First-principles data

According to DFT-r2SCAN, VRu2Si (P4/mmm) has a calculated bandgap energy of 0.00 eV.

According to B3LYP, CuInSiTe4 (I-4) has a calculated bandgap energy of 2.00 eV.

According to rev-vdW-DF2, monoclinic Ge3S2Se (C2/c) (remark: doubtful: so small a gap may close between the k-points) has a calculated bandgap energy of 0.02 eV.

At the DFT-HSE06 level, monoclinic Si2GeO6 (Cm) shows a calculated bandgap energy of 6.42 eV.

At the r2SCAN+rVV10 level, monoclinic PbMnBr2I2 (C2/m) (at the lattice parameters of PbCdBr2I2) shows a calculated bandgap energy of 2.52 eV.

At the TPSSh level, GaSb (Cmc21) shows a calculated bandgap energy of 0.56 eV. When GaSb (sphalerite, F-43m) is measured, the band gap is 0.72 eV (at Γ).

At the HSE12s level, Zr2TaRu6Zn3 (Cmmm) shows a calculated bandgap energy of 0.00 eV.

At the GW (G0W0@r2SCAN) level, CuAu-ordered CuGaS2 (P-4m2) shows a calculated bandgap energy of 1.33 eV. Measurements on CuGaS2 (phase not stated) find a band gap of 2.4 eV (approximate).

According to TASK, trigonal Ge5Si2C (P3m1) (uniaxially strained by -1.5% along [11-20]) has a calculated bandgap energy of 0.00 eV.

At the PBEsol+SOC level, rhombohedral VS2 (R3m) (uniaxially strained by -2.4% along [1-100]) shows a calculated bandgap energy of 0.00 eV.

At the optB88-vdW level, orthorhombic W2IrPt (Cmmm) shows a calculated bandgap energy of 0.00 eV.

At the DFT-HSE06 level, orthorhombic ordered Hg0.75Zn0.25Se0.25Te0.75 (Pmm2) (+2.4% (001) biaxial strain, out-of-plane dimension fixed) shows a calculated bandgap energy of 0.20 eV.

At the BLYP level, tetragonal ordered Hf0.5Ti0.5Rh3 (P4/mmm) shows a calculated bandgap energy of 0.00 eV.

At the DFT-r2SCAN level, CuAlS2 (P-4m2) (at 3 GPa) shows a calculated bandgap energy of 2.10 eV. Experimentally, CuAlS2 (phase not stated) at ambient pressure has a band gap of 3.58 eV (single crystal, 10 K, continuum limit of Γ4 exciton series, E parallel to c, excitonic reflectivity).

According to SG4, rhombohedral ordered ZnS0.4Se0.4Te0.2 (R3m) (-1.5% equibiaxial strain in (10-10)) has a calculated bandgap energy of 0.25 eV.

At the r2SCAN0 level, monoclinic ordered ZnSiP1.5Sb0.5 (C2) (at the lattice parameters of Cd2Si2P3Sb) shows a calculated bandgap energy of 2.20 eV.

According to rev-vdW-DF2, rhombohedral AlSe (R-3m) has a calculated bandgap energy of 1.16 eV.

At the DD-r2SCANH level, monoclinic HgSc2Se2Te2 (C2) (at the lattice parameters of HgGa2Se2Te2) shows a calculated bandgap energy of 1.89 eV.

According to sX-LDA, orthorhombic NbSi (Cmcm) has a calculated bandgap energy of 0.00 eV.

According to DFT (LDA), Ag2Cu3Al3 (R32) (on the lattice of Ag2Zn3Al3) has a calculated bandgap energy of 0.00 eV.

According to DFT-HSE06, tetragonal ordered ZnS0.25Se0.5Te0.25 (P-4m2) has a calculated bandgap energy of 2.16 eV.

According to DFT-PBEsol, L21 FeCo2Ge (uniaxially strained by +2.4% along [110]) has a calculated bandgap energy of 0.00 eV.

At the DD-r2SCANH level, tetragonal ZrO2 (+1% equibiaxial strain in (100)) shows a calculated bandgap energy of 6.20 eV. When unstrained ZrO2 (tetragonal, P42/nmc) is measured, the band gap is 5.8 eV.

According to r2SCAN+SOC, orthorhombic PtAg5 (Cmmm) has a calculated bandgap energy of 0.00 eV.

According to DFT (LDA), Na2PbSnCl6 (R3) (-3% uniaxial strain along [0001]) has a calculated bandgap energy of 3.31 eV.

At the DFT-HSE06 level, tetragonal NbCu2 (I4/mmm) shows a calculated bandgap energy of 0.00 eV.

At the AM05 level, orthorhombic In3BP3Sb (Amm2) shows a calculated bandgap energy of 0.32 eV.

According to DD-r2SCANH, tetragonal YTaO4 (I4_1/amd) has a calculated bandgap energy of 7.14 eV. When YTaO4 (P2/c) is measured, the optical gap is 5.1 eV (at an unstated temperature, from absorption and luminescence, on a powder).

At the r2SCANh level, tetragonal CsRbCaCl4 (I4mm) shows a calculated bandgap energy of 6.35 eV.

At the DFT-HSE06 level, hexagonal CsBr (P6_3/mmc) shows a calculated bandgap energy of 5.14 eV. Experimentally, CsBr (Pm-3m) has a band gap of 7.3 eV.

According to optPBE-vdW, tetragonal SrRh2B2N (I4/mmm) (under 5 GPa) has a calculated bandgap energy of 0.00 eV.

According to DD-r2SCANH, orthorhombic BeMg4Se3Te2 (Imm2) has a calculated bandgap energy of 3.58 eV.